Calculated properties

| Formula | Space group | System | Theory | Remark | Result | experimental value |
|---|---|---|---|---|---|---|
| Al$_3$As$_2$Sb | I$\bar{4}$m2, tetragonal | Imm2 order | DFT (r2SCAN) | - | lattice constant a 4.134 Å; lattice constant c 17.53 Å; density 3.908 g/cm³; mean distance to the nearest neighbour 2.509 Å | - |
| Sn$_3$C$_2$Ge | P3m1, trigonal | - | DFT (r2SCAN) | - | density of states within about 0.2 eV of the Fermi level 0.190 states/eV per atom | - |
| magnesium sulfide (MgS) | P6$_3$mc, hexagonal | - | DFT-PBE | - | volume 23.1 Å³ per atom | MgS (Fm-3m): volume 17.61 Å³/atom (diffraction) |
| cesium bismuth fluoride (CsBiF$_4$) | R$\bar{3}$m, rhombohedral | - | SevenNet-l3i5 (machine-learned potential) | - | volume 20.4 Å³ per atom | - |
| Pb2HfRuO6 | C2/m | - | DFT-PBEsol | - | mean distance from the Pb site to its 12 nearest neighbours 2.839 Å | - |
| palladium iridium nickel germanide (Pd$_2$IrNiGe$_2$) | P$\bar{6}$m2, hexagonal | - | optB86b-vdW | - | density of states within about 0.2 eV of the Fermi level 0.501 states/eV per atom | - |
| ZrSi$_3$C$_2$Ge$_2$ | Pm, monoclinic | - | LAK | doubtful: it includes the strain energy of another functional's geometry | energy of formation 0.14 eV per atom | - |
| lanthanum zinc titanium oxide (La$_2$ZnTiO$_6$) | R$\bar{3}$, rhombohedral | - | DFT-PBEsol | doubtful | hole mass (harmonic mean over directions) 0.956 m_e | - |
| Ag2Nb3S6Te | Amm2 | - | DFT (LDA) | - | volume 18.6 Å³ per atom | - |
| MgCdHg$_3$ZnTe$_6$ | P1, triclinic | +3.6% uniaxial strain along [010] | DFT (LDA) | - | volume 32.5 Å³ per atom | - |
| Pb3HfZrTiO9 | P3m1 | +2% biaxial strain in the (0001) plane, other dimensions held | DFT (r2SCAN) | doubtful | mean electron mass 0.93 electron masses | - |
| InAl$_2$AsP$_2$ | Cm, monoclinic | - | HSEsol | - | calculated band gap 2.10 eV | - |
| lithium calcium nitride (Li$_4$CaN$_2$) | I4$_1$/amd, tetragonal | +2.4% biaxial strain in the (001) plane, other dimensions held | DFT-PBEsol | - | energy relative to the unstrained cell 6.085 meV/atom; mean in-plane stress, positive in tension 3.443 GPa | - |
| platinum palladium nickel silicide (PtPd$_2$NiSi$_4$) | Pm, monoclinic | - | DFT-PBEsol | - | lattice constant a 5.439 Å; lattice constant b 3.466 Å; lattice constant c 5.935 Å; density 8.591 g/cm³; mean distance to the nearest neighbour 2.374 Å; β of the conventional cell 90.16 ° | - |
| niobium titanium vanadium silicide (NbTiV$_2$Si$_4$) | Pmmm, orthorhombic | - | DFT-PBEsol | - | longest distance from Nb to its first shell of neighbours 2.901 Å | - |
| body-centered cubic Ni | - | - | WC+SOC | - | density of states within about 0.2 eV of the Fermi level 1.769 states/eV per atom; mean Fermi velocity 2.460 10⁵ m/s; largest spin moment on one atom 0.556 μB | Ni (fcc, Fm-3m): ordered moment 0.6 μB (for Ni, 0 K, neutron diffraction) |
| Si$_5$C$_4$Ge | R3m, rhombohedral | at 8 GPa | DFT-PBEsol | - | volume 11.4 Å³ per atom | - |
| intermetallic RuCoNi$_2$ | Cc, monoclinic | - | SevenNet-l3i5 (machine-learned potential) | - | shear modulus (Hill average) 77.80 GPa; Young's modulus (Hill average) 210.0 GPa; Poisson's ratio (Hill average) 0.350; longitudinal speed of sound in a polycrystal 5.813 km/s; transverse speed of sound in a polycrystal 2.793 km/s; elastic Debye temperature 413.6 K | - |
| yttrium gallium aluminum nitride (YGaAl$_4$N$_6$) | Cm, monoclinic | - | DFT-PBEsol | - | calculated smallest direct gap 2.934 eV | - |
| Zn2SnSiO6 | R3 | +1.2% biaxial strain in the (0001) plane | rigid-ion Morse (force field) | - | energy relative to the unstrained cell 3.831 meV/atom; mean in-plane stress, positive in tension 4.927 GPa | - |
| SnGeO$_4$ | Cmmm, orthorhombic | - | WC | - | mean electron mass 0.16 electron masses | - |
| lead ruthenium antimonide (PbRuSb$_2$) | R3m, rhombohedral | at 4 GPa | DFT-PBE | - | density of states within about 0.2 eV of the Fermi level 0.726 states/eV per atom; mean Fermi velocity 4.538 10⁵ m/s | - |
| RuFe4 | Fmmm | - | vdW-DF-cx | - | net moment 1.96 μB per atom | - |
| magnesium vanadium chromium oxide (MgVCrO$_4$) | C2/c, monoclinic | - | PBE+U | - | volume 11.0 Å³ per atom | - |
| Fe2PtNi | P2/m | +1.5% biaxial strain in the (001) plane, other dimensions held | RPBE | - | calculated band gap 0.00 eV | - |
| ZrSiO$_4$ | Cmmm, orthorhombic | - | DFT-PBEsol | - | energy of formation -2.97 eV per atom | ZrSiO4 (zircon, I41/amd): formation enthalpy -2033.4 kJ/mol, or -3.5125 eV/atom (298 K) |
| La$_3$Ta$_2$N$_3$O$_4$ | I$\bar{4}$m2, tetragonal | -0.75% uniaxial strain along [110] | DFT (r2SCAN) | - | mean transverse strain 0.256 % | - |
| 2H-Ag | - | -0.75% biaxial strain in the (0001) plane | SCC-DFTB (tight binding) | - | volume 19.2 Å³ per atom | unstrained Ag (P63/mmc): volume 17.81 Å³/atom (diffraction) |
| lead tin selenide (PbSnSe$_2$) | R$\bar{3}$m, rhombohedral | - | DFT-PBEsol | doubtful: it includes the strain energy of another functional's geometry | energy of formation -0.49 eV per atom | - |
| scheelite-type NaO$_4$I | I4$_1$/a, tetragonal | at 12 GPa | DFT-PBE | - | static permittivity 12.6 | NaO4I (scheelite structure, I41/a) at ambient pressure: static permittivity 6.3 (polycrystal, 298 K) |
| Sn$_2$Si$_6$C$_5$Ge$_3$ | P3m1, trigonal | - | GFN1-xTB (tight binding) | - | density of states within about 0.4 eV of the Fermi level 0.135 states/eV per atom | - |
| SbScS$_2$Te | Imm2, orthorhombic | - | DFT-PBE | - | energy of formation -0.70 eV per atom | - |